Simulation summary

According to DD-r2SCANH, a neutral Cd vacancy defect (site 4 of 4) in Cd$_{4}$Zn$_{4}$S$_{7}$Te (Pm) (32-atom cell) (remark: doubtful: the moment doesn't fit the electron count, so bands are partly filled on this k-mesh) has a computed max. energy gap near E$_{F}$ of 1.912 eV, a computed HOMO-LUMO energy gap ΔE$_{HL}$ of 0.000 eV, a net μ$_{spin}$ per cell of 1 μB and a largest local spin magnetic moment μ$_{spin}$ of 0.270 μB.
At the HSE06 level, CuGaCl$_{2}$I$_{2}$ (P1) shows a computed max. energy gap near E$_{F}$ of 3.556 eV and a computed HOMO-LUMO energy gap ΔE$_{HL}$ of 3.556 eV.
According to r2SCAN+rVV10, N at the O position (site 5 of 5) in Ba$_{2}$NiTe$_{4}$O$_{10}$Cl$_{2}$ (P$\bar{1}$) (1 in 20) has a computed max. energy gap near E$_{F}$ of 0.832 eV and a computed HOMO-LUMO energy gap ΔE$_{HL}$ of 0.820 eV.
According to HSE06+D3(BJ), Se substituting for Te (6-fold site) in rhombohedral Bi2Te3 (R-3m) (1 in 21) has a computed max. energy gap near E$_{F}$ of 0.660 eV and a computed HOMO-LUMO energy gap ΔE$_{HL}$ of 0.660 eV. In the lab, undoped Bi2Te3 (R-3m) shows a band gap of 0.15 eV (300 K, optical absorption edge).
At the HSE06 level, Cd$_{3}$HgZn$_{2}$Te$_{6}$ (Pm) shows a computed max. energy gap near E$_{F}$ of 1.266 eV and a computed HOMO-LUMO energy gap ΔE$_{HL}$ of 1.266 eV.
According to HSE06, Re at the Ga position in cubic spinel ZnGa$_{2}$O$_{4}$ (6.25% Re) has a computed max. energy gap near E$_{F}$ of 2.478 eV, a computed HOMO-LUMO energy gap ΔE$_{HL}$ of 0.414 eV, a net μ$_{spin}$ per cell of 2 μB and a largest local spin magnetic moment μ$_{spin}$ of 1.270 μB.
According to HSE06, H$_{4}$CoO$_{2}$Br$_{2}$ (C2/m) (remark: doubtful) has a computed max. energy gap near E$_{F}$ of 4.021 eV.
According to SCAN, Ga substituting for N in SiN2 (Pa-3) (1 in 32) has a computed max. energy gap near E$_{F}$ of 2.319 eV and a computed HOMO-LUMO energy gap ΔE$_{HL}$ of 0.963 eV.
At the SOGGA11-X level, a neutral Se self-interstitial in K$_{2}$SnZrSe$_{4}$ (P2/m) (32-atom cell) shows a computed max. energy gap near E$_{F}$ of 2.158 eV, a computed HOMO-LUMO energy gap ΔE$_{HL}$ of 2.158 eV, a net μ$_{spin}$ per cell of 0.000 μB and a largest local spin magnetic moment μ$_{spin}$ of 0.000 μB.
According to HSE06, P substituting for S (site 5 of 5) in HgZn5S5Se (P3m1) (1 in 20) has a computed max. energy gap near E$_{F}$ of 1.980 eV and a computed HOMO-LUMO energy gap ΔE$_{HL}$ of 0.000 eV.
According to HSE06, Ca2Nb2O7 (Fd-3m) has a computed max. energy gap near E$_{F}$ of 3.045 eV and a computed HOMO-LUMO energy gap ΔE$_{HL}$ of 3.045 eV. When Ca2Nb2O7 (phase not stated) is measured, the band gap is 4.3 eV (powder).
At the HSE06 level, In at the Cd position (site 2 of 7) in MgCd$_{7}$S$_{4}$Se$_{4}$ (P1) (1 in 14) shows a computed max. energy gap near E$_{F}$ of 1.671 eV and a computed HOMO-LUMO energy gap ΔE$_{HL}$ of 0.000 eV.
According to r2SCAN+rVV10, HfTiGe2O8 (Cm) has a computed max. energy gap near E$_{F}$ of 3.264 eV and a computed HOMO-LUMO energy gap ΔE$_{HL}$ of 3.264 eV.
According to TM, K$_{4}$H$_{3}$F (Pm$\bar{3}$m) has a computed max. energy gap near E$_{F}$ of 3.380 eV and a computed HOMO-LUMO energy gap ΔE$_{HL}$ of 3.380 eV.
At the B1WC level, Cl at the Br position in Sc$_{2}$S$_{2}$BrI (Pmm2) (1 in 4) shows a computed max. energy gap near E$_{F}$ of 2.677 eV and a computed HOMO-LUMO energy gap ΔE$_{HL}$ of 2.677 eV.
At the M06-SX level, GeSi$_{5}$ (Amm2) shows a computed max. energy gap near E$_{F}$ of 0.825 eV and a computed HOMO-LUMO energy gap ΔE$_{HL}$ of 0.825 eV.
According to HSE06, Sb at the Co position in CoB$_{2}$O$_{4}$ (C2/c) (25% Sb) (remark: not the ground state) has a computed max. energy gap near E$_{F}$ of 1.527 eV, a computed HOMO-LUMO energy gap ΔE$_{HL}$ of 1.527 eV, a net μ$_{spin}$ per cell of 8 μB and a largest local spin magnetic moment μ$_{spin}$ of 2.535 μB.
At the PBEsol+D3 level, Pb at the Sn position in BaLa$_{2}$SnO$_{6}$ (P2$_{1}$/c) (1 in 4) shows a computed max. energy gap near E$_{F}$ of 2.654 eV and a computed HOMO-LUMO energy gap ΔE$_{HL}$ of 2.654 eV.
According to TASK, MnBiS$_{2}$Br (C2/m) (remark: not the ground state) has a computed max. energy gap near E$_{F}$ of 2.150 eV and a computed HOMO-LUMO energy gap ΔE$_{HL}$ of 2.150 eV.
According to HSE06, a free-standing 2D crystal of Ni$_{2}$SeS$_{3}$ has a computed max. energy gap near E$_{F}$ of 0.863 eV and a computed HOMO-LUMO energy gap ΔE$_{HL}$ of 0.863 eV.
At the HISS level, Ga9NAs8 (P31m) shows a computed max. energy gap near E$_{F}$ of 0.706 eV and a computed HOMO-LUMO energy gap ΔE$_{HL}$ of 0.706 eV.
According to B1WC, Sb at the Te position (site 2 of 4) in Hg$_{2}$ZnSTe$_{2}$ (Cm) (1 in 12) (remark: doubtful) has a computed max. energy gap near E$_{F}$ of 0.277 eV and a computed HOMO-LUMO energy gap ΔE$_{HL}$ of 0.277 eV.
According to HSE06, Bi at the Te position (next to 4 Ge and 2 Sn) in Sn$_{3}$Ge$_{3}$Se$_{4}$Te$_{2}$ (Cm) (1 in 6) (remark: doubtful: the k-points may have missed a band edge, or a crossing of bands) has a computed max. energy gap near E$_{F}$ of 0.369 eV.
According to GW (G₀W₀@r2SCAN), K2NaInAs2 (C2/c) has a computed max. energy gap near E$_{F}$ of 1.385 eV and a computed HOMO-LUMO energy gap ΔE$_{HL}$ of 1.385 eV.
At the r²SCAN level, Sb at the S position in InS (Pnnm) (1 in 16) shows a computed max. energy gap near E$_{F}$ of 0.962 eV and a computed HOMO-LUMO energy gap ΔE$_{HL}$ of 0.000 eV. In experiments on undoped InS (orthorhombic, Pnnm), the band gap is 1.9 eV.
At the HSE06 level, TiSi2-type RuAl$_{2}$ shows a computed max. energy gap near E$_{F}$ of 0.629 eV and a computed HOMO-LUMO energy gap ΔE$_{HL}$ of 0.629 eV. When it is measured, the band gap is 0.3 eV (polycrystal, 95% dense, Arrhenius fit of resistivity above 500 K).
At the rev-vdW-DF2 level, Nb4Rh5As5 (I-4) shows a computed max. energy gap near E$_{F}$ of 0.761 eV and a computed HOMO-LUMO energy gap ΔE$_{HL}$ of 0.761 eV.
According to B1WC, Br at the Te position in KMgTlSiTe$_{4}$ (I222) (1 in 16) has a computed max. energy gap near E$_{F}$ of 1.189 eV, a computed HOMO-LUMO energy gap ΔE$_{HL}$ of 1.189 eV, a net μ$_{spin}$ per cell of 1 μB and a largest local spin magnetic moment μ$_{spin}$ of 0.216 μB.
According to HSE06, a neutral Te-on-Hg antisite defect (site 2 of 3) in Cd$_{4}$Hg$_{3}$Te$_{7}$ (Imm2) (28-atom cell) has a computed max. energy gap near E$_{F}$ of 0.642 eV and a computed HOMO-LUMO energy gap ΔE$_{HL}$ of 0.642 eV.
At the r2SCAN-L level, a neutral Ta-on-Sc antisite in ScTaO4 (P2/m) (24-atom cell) shows a computed max. energy gap near E$_{F}$ of 3.332 eV and a computed HOMO-LUMO energy gap ΔE$_{HL}$ of 0.000 eV.
According to HSEsol, Sr substituting for Ca in CaMnF6 (P312) (1 in 6) has a computed max. energy gap near E$_{F}$ of 5.559 eV, a computed HOMO-LUMO energy gap ΔE$_{HL}$ of 5.559 eV, a net μ$_{spin}$ per cell of 18 μB and a largest local spin magnetic moment μ$_{spin}$ of 2.621 μB.
According to evGW0@PBEsol, Se at the O position (site 2 of 8) in SiO$_{2}$ (C2/m) (1 in 24) has a computed max. energy gap near E$_{F}$ of 7.497 eV and a computed HOMO-LUMO energy gap ΔE$_{HL}$ of 7.497 eV. Experimentally, undoped SiO2 (amorphous, fused silica) has a band gap of 9.0 eV (298 K).